When BiTaTe4 [C2/m] is calculated with HSE06+D3(BJ), the calculated bandgap energy is 0.00 eV. When ordered Sn0.125Si0.875 [R-3m] is calculated with vdW-DF2 (remark: doubtful: it includes the strain energy of another functional's geometry), the formation energy from the elements is 0.13 eV/atom. We ran r²SCAN on F6FeRb [R-3m] and found that its incompressibility is 21 GPa. When Ag6Co3Cu6Ru [Pm] (+0.5% uniaxial deformation along [100]) is calculated with HISS, the DOS within ~0.4 eV of EF is 0.254 states/eV per atom, the DOS spin polarization near EF is -16.20 % and the largest single-site spin moment (m_max) is 2.175 μ_B. We ran rev-vdW-DF2 on C3Ge2Pb5 [P3m1] and found that its formation energy from the elements is 1.12 eV/atom. We ran LDA on CO2 [P42/mnm] and found that its incompressibility is 21 GPa. Experiment gives CO2 (Pa-3) a bulk modulus of 6.35 GPa (150 K, adiabatic). When orthorhombic barium disilicide [Pnma] (under biaxial strain of +3.6% in the (100) plane) is calculated with GW (G₀W₀@r²SCAN), the calculated minimum direct band gap is 1.517 eV. When BaSi2 (Pnma) is measured, the smallest direct gap is 1.39 eV (film, 500 nm, 295 K, direct absorption edge from photocurrent spectrum). We ran r²SCAN on ordered W1.5Mo0.5CuCo5 [P4/mmm] (at 2.5 GPa) and found that its lattice constant a is 5.165 Å, its unit cell dimension c is 6.908 Å, its ρ is 12.29 g/cm^3, its mean nearest-neighbour distance is 2.509 Å, its minimum distance from Co to its nearest neighbors is 2.504 Å and its longest Co bond length in the first coordination shell is 2.585 Å. We ran r²SCAN+rVV10 on O2PbS2SrZn2 [P3m1] (-2.4% uniaxial deformation along [11-20]) and found that its cell volume per atom is 18.9 Å^3/atom. When FeMnNi4Pt4 [P4mm] is calculated with HSE12s (remark: not the ground state; doubtful: the cell isn't fully relaxed), the calculated bandgap energy is 0.00 eV. When NbW8 [I4/mmm] is calculated with PET-OMat-S (machine-learned potential), the cell volume per atom is 16.4 Å^3/atom. When Ni3Ti [Pmmn] is calculated with MEAM (force field), the Debye temperature from elastic wave velocities is 470.0 K.